nickel germanide NiGe2 (Fm-3m, No. 225); r²SCAN; mean atomic volume: 15.3 Å³/atom
Be8Mg8P32PbSn15 (P1, No. 1); r²SCANh; mean atomic volume: 22.3 Å³/atom
copper telluride CuTe (F-43m, No. 216); r²SCAN; mean atomic volume: 24.9 Å³/atom; vs experiment: CuTe (Pmmn): volume 22.45 Å³/atom (diffraction)
SrAl2C2 (P63/mmc); r²SCAN; mean atomic volume: 14.1 Å³/atom
Ba2NiF6 (P-3m1); r²SCAN+U+rVV10; mean atomic volume: 14.1 Å³/atom
calcium promethium platinum nitride CaPm30PtN30 (R-3, No. 148); r²SCAN; mean atomic volume: 16.8 Å³/atom
Al4As2Se3 (Imm2, No. 44); r²SCAN; mean atomic volume: 24.3 Å³/atom
MnP-type IrSi; r²SCAN; mean atomic volume: 14.1 Å³/atom; vs experiment: volume 13.99 Å³/atom (diffraction)
BrCu2Te (R3m, No. 160); rev-vdW-DF2; mean atomic volume: 24.2 Å³/atom
thorium beryllium gallium silicide Th2BeGa2Si3 (P6_3/mmc, No. 194); r²SCAN; mean atomic volume: 20.1 Å³/atom
V-Re compound V2Re (P-3m1, No. 164); r²SCAN; mean atomic volume: 13.6 Å³/atom
rucklidgeite (Bi2PbTe4) (R-3m, No. 166); r²SCAN+rVV10; mean atomic volume: 34.6 Å³/atom
zirconium aluminum carbide Zr2Al3C4 (P6_3/mmc, No. 194); r²SCAN; mean atomic volume: 12.0 Å³/atom
yttrium tantalum aluminum carbide Y2TaAlC2 (P6_3/mmc, No. 194); r²SCAN; mean atomic volume: 17.1 Å³/atom
B2Ca2EuO6 (C2/c, No. 15); r²SCAN; mean atomic volume: 12.2 Å³/atom
Gd5Sc3O12 (R-3); r²SCAN; mean atomic volume: 14.2 Å³/atom
LiC4 (R-3m); r²SCAN+rVV10; mean atomic volume: 7.3 Å³/atom
kyanite (Al2O5Si); r²SCAN+rVV10; mean atomic volume: 9.1 Å³/atom; vs experiment: volume 9.17 Å³/atom (298 K, diffraction)
KNbTe2 (R3m); r²SCAN+rVV10; mean atomic volume: 27.9 Å³/atom
potassium molybdenum selenide K2Mo3Se4 (Pm-3m, No. 221); r²SCAN; mean atomic volume: 25.8 Å³/atom
La-Ni-Al compound LaNiAl (Pnma, No. 62); r²SCAN; mean atomic volume: 19.9 Å³/atom
Ag3In9Ni5Sn2Zn (P3m1, No. 156); r²SCAN; mean atomic volume: 18.8 Å³/atom
lithium titanium nitride Li2TiN2 (I4_1/acd, No. 142); r²SCAN; mean atomic volume: 11.0 Å³/atom
CsPd2AlGe (P4/nmm); r²SCAN+rVV10; mean atomic volume: 25.0 Å³/atom